| Compound | Space group | System | Functional | Volume [Å³ per atom] | observed |
|---|---|---|---|---|---|
| SrCaMo2O8 | I-4 | - | r2SCAN+D3(BJ)-ATM | 13.7 | - |
| double perovskite strontium aluminum niobate | - | biaxially strained by +0.5% in the (110) plane | MACE-MPA-0 (machine-learned potential) | 12.3 | - |
| W-Mo-Ru-Pt compound WMoRuPt | #40 | - | DFT-HSE06 | 14.9 | - |
| scandium indium nitride ScInN2 | #12 | +2.4% [001] uniaxial strain | PET-OMat-S (machine-learned potential) | 12.4 | - |
| magnesium carbonate (MgCO3) | #150 | -1% [0001] uniaxial strain | DFT-r2SCAN | 9.3 | unstrained MgCO3 (R-3c): volume = 9.31 Å³/atom (297 K, diffraction) |
| Ca-Ag-Al compound Ca3Ag2Al | #65 | - | WC | 24.5 | - |
| La6N4SeS | #12 | - | vdW-DF3-opt1 | 20.7 | - |
| Cu3N | Pm-3m | - | DFT-HSE06 | 13.9 | volume = 13.87 Å³/atom (diffraction) |
| Cs2PtCl2Br2 | #25 | biaxially strained by -2% in the (001) plane | DFT-PBEsol | 37.1 | - |
| YAgSeTe | #166 | - | DFT-HSE06 | 27.3 | - |
| CdPb3Sn2S6 | Pm | at 1.5 GPa | DFT-r2SCAN | 24.6 | - |
| titanium palladium arsenide Ti6PdAs2 | #189 | - | DFT-PBEsol | 15.8 | - |
| half-Heusler MgCuSn | - | - | PET-OMat-S (machine-learned potential) | 20.2 | volume = 20.09 Å³/atom (diffraction) |
| rock-salt CdS | Fm-3m | -1% biaxial strain in the (001) plane | AM05 | 19.6 | unstrained CdS (F-43m): volume = 24.81 Å³/atom (diffraction) |
| In4AlP4As | #44 | - | DFT-r2SCAN | 25.1 | - |
| rock-salt cadmium(II) oxide | - | biaxially strained by +1.6% in the (001) plane | PET-OMAD-S (machine-learned potential) | 13.2 | unstrained CdO (Fm-3m): volume = 12.95 Å³/atom (diffraction) |
| rock-salt aluminum nitride | - | - | AFQMC | 8.3 | AlN (P63mc): volume = 10.43 Å³/atom (diffraction) |
| Hf-Zr-Cu compound HfZr2Cu | #123 | biaxially strained by +0.8% in the (001) plane | DFT-HSE06 | 20.4 | - |
| Pt-Rh-Cu compound PtRhCu10 | #12 | - | DFT-PBEsol | 11.9 | - |
| magnesium chromate (MgCrO4) | #141 | - | PET-MAD-S 1.6 (machine-learned potential) | 11.2 | MgCrO4 (Cmcm): volume = 11.78 Å³/atom (diffraction) |
| FrK3I4 | Cmmm | - | DFT-PBEsol | 47.1 | - |
| Hf2TiSe3Te3 | #156 | at a pressure of 0.5 GPa | rVV10 | 27.1 | - |
| magnesium cadmium oxide MgCd3O4 | #215 | -0.75% [110] uniaxial strain | MACE-MPA-0+D3(BJ) (machine-learned potential) | 15.3 | - |
| Cs2SnCl2I2 | #139 | - | DFT-r2SCAN | 43.0 | - |